| Compound | Space group | System | Method | Remark | Result | measured |
|---|---|---|---|---|---|---|
| TiRuB3 | R-3m | - | r²SCAN | - | formation energy per atom -0.65 eV atom⁻¹ | - |
| hexagonal close-packed lanthanum | - | nonmagnetic calculation | r2SCAN+rVV10 | - | volume per atom 36.8 Å^3/atom | La (Fm-3m): volume 37.03 Å³/atom (diffraction) |
| KPtVS4 | P42/mnm | - | r2SCAN+rVV10 | - | magnetization M 0.00 μ_B/atom | - |
| Ti2NbAl | I4/mmm | - | r²SCAN | - | volume per atom 16.9 Å^3/atom | - |
| TlFe(CO3)(SeO3) | R-3 | (0001) surface plane | r2SCAN+U+rVV10 | may be polar | E_surf 0.60 J m-2 | - |
| Ga2CrS4 | I-4 | - | r²SCAN | - | maximum local magnetic moment 3.32 μB; magnetization 0.00 T; magnetic energy difference ΔE = E_other − EFM (lowest-energy other order) -10 meV per magnetic atom | - |
| MgZrAs2(01-11) | P-3m1 | - | r²SCAN | - | E_vac − EF 4.03 eV | - |
| InAl6Sb7 | P63 | - | r2SCAN+rVV10 | - | magnetization M 0.00 μ_B/atom | - |
| BaY2Te4(101) | Pnma | - | r2SCAN+rVV10 | - | E_surf 0.70 J m-2 | - |
| PdAuBi3 | P21/m | slab: large | r²SCAN | - | Ead of H using r²SCAN 0.29 eV | - |
| KLa4InTe4 | P2/m | - | r2SCAN+rVV10 | - | magnetization M 0.00 μ_B/atom | - |
| Ca4Sb3 | I-43d | (100) surface | r²SCAN | - | E_surf 0.55 J m-2 | - |
| RbSb | P212121 | - | HSE06 | - | computed direct band gap 1.13 eV; computed band-gap energy (incl. SOC) 1.09 eV | band gap 0.88 eV |
| Cs3Tb2Te2BrCl4 | Pmmn | - | HSE06 | 4f levels left out | computed direct band gap 2.69 eV | - |
| La6InHf10Se6S20 | C2/m | - | r²SCAN | - | formation energy per atom -1.96 eV atom⁻¹ | - |
| CeZr2N4 | Pnma | pair: Ce Zr | a learned potential, in random cells that it relaxed and DFT didn't | - | ordering energy from a machine-learning potential, with cells relaxed by the potential rather than by DFT 97 meV/atom | - |
| ZnBe4Se5 | I-4 | - | r²SCAN | - | electronic contribution to the dielectric constant from r2SCAN 5.76 | - |
| PdS2 | P21/c | - | r2SCAN+rVV10 | - | shear modulus 25 GPa; modulus of elasticity 63 GPa | - |
| Na4MoO4Te | P-42m | (101) surface, against: GaAs | HSE06, as a correction to r2SCAN+rVV10 | - | ionization potential from the HSE06 hybrid functional 4.73 eV; EA (HSE06) 1.73 eV | - |
| Li2GeSe2S | Cmc21 | - | r2SCAN+rVV10 | - | shear modulus 14 GPa; modulus of elasticity 37 GPa | - |
| Zr2Ge3 | Immm | nonmagnetic calculation | r²SCAN | - | density ρ 7.14 g/cm³; E_coh 5.27 eV atom⁻¹; DOS(EF) 0.305 per eV per atom | - |
| Ba2Au2Si(010) | Cmcm | - | r²SCAN | - | E_vac − EF 1.93 eV | - |
| BaSrSiO4 | Pnma | - | r2SCAN+U ΔSCF, scaled to measurement | - | estimated energy of the first Ce³⁺ 4f–5d absorption band 3.53 eV | - |
| Nd3SbTe3 | P213 | - | PBEsol | - | density ρ 7.55 g/cm³; E_hull (compound itself excluded from the hull) -5 meV/atom | - |